According to DFT (LDA), VTeS (#10) (ferromagnetic (001) planes stacked antiferromagnetically) has a density of states within about 0.4 eV of the Fermi level of 0.707 states/eV per atom and a largest spin moment on one atom of 1.149 μB.
According to DFT-r2SCAN, InFeTa<sub>2</sub>O<sub>8</sub> (#8) has a net moment of 0.42 μB/atom.
At the DFT-PBEsol level, B20 MnGe (ε_[001] = +3%, uniaxial) shows a density of states within about 0.2 eV of the Fermi level of 0.628 states/eV per atom, a spin polarisation near the Fermi level of 7.51 %, a largest spin moment on one atom of 2.036 μB, an energy relative to the unstrained cell of 7.778 meV/atom and a uniaxial stress, positive in tension of 6.534 GPa. In experiments on MnGe (P213), the ordered moment is 1.81 μB (for Mn, in a model of a helix of constant moment, at 1.8 K, by neutron diffraction, on a powder).
According to optPBE-vdW, Mn<sub>6</sub>Ga<sub>2</sub>C (#225) has a net moment of 1.31 μB/atom.
According to DFT-HSE06, Ga6Al2N5Sb3 (R3m) has a calculated band gap of 0.00 eV.
At the MACE-MPA-0+D3(BJ) (machine-learned potential) level, CdHgOTe (#81) ((001) plane strained biaxially by -0.75%) shows a volume of 24.3 Å³/atom.
At the DFT-r2SCAN level, MgVBr6 (R-3) (-1.5% biaxial strain in the (0001) plane) shows a volume of 25.9 Å³/atom.
According to MACE-MPA-0+D3(BJ) (machine-learned potential), GaBr2I (C2/m) (remark: without LO-TO splitting) has a top optical phonon of 214 cm-1.
At the PET-OMAD-S (machine-learned potential) level, Cu<sub>2</sub>InGa<sub>4</sub> (#12) ((100) plane strained biaxially by -3%) shows a volume of 16.5 Å³/atom.
According to DFT-r2SCAN, Zr<sub>4</sub>N<sub>3</sub> (#65) (+2.4% (001) biaxial strain, out-of-plane dimension fixed) has a density of states within about 0.2 eV of the Fermi level of 0.413 states/eV per atom, an energy relative to the unstrained cell of 23.47 meV/atom and a mean in-plane stress, positive in tension of 10.92 GPa.
According to r2SCAN+D4, Al<sub>4</sub>CO<sub>4</sub> (#36) (+1.5% [001] uniaxial strain, lateral dimensions fixed) has a mean electron mass of 0.39 m_e.
At the SevenNet-0 (machine-learned potential) level, MoCo<sub>7</sub> (#47) (remark: without LO-TO splitting) shows a top optical phonon of 290 cm-1.
According to DFT-HSE06, LuFeSi (#129) has a calculated band gap of 0.00 eV.
At the DFT-HSE06 level, NpS<sub>2</sub> (#129) shows a net moment of 1.28 μB/atom.
At the DFT-r2SCAN level, NbCo<sub>8</sub> (#139) shows an energy of formation of 0.03 eV/atom.
At the PBEsol+DMFT level, Ga<sub>2</sub>RuIr (#225) shows a largest lasting moment of a d shell in the paramagnet of 0.035 μB, a largest instantaneous moment of a d shell of 1.420 μB and a mass enhancement of the quasiparticles of 1.087.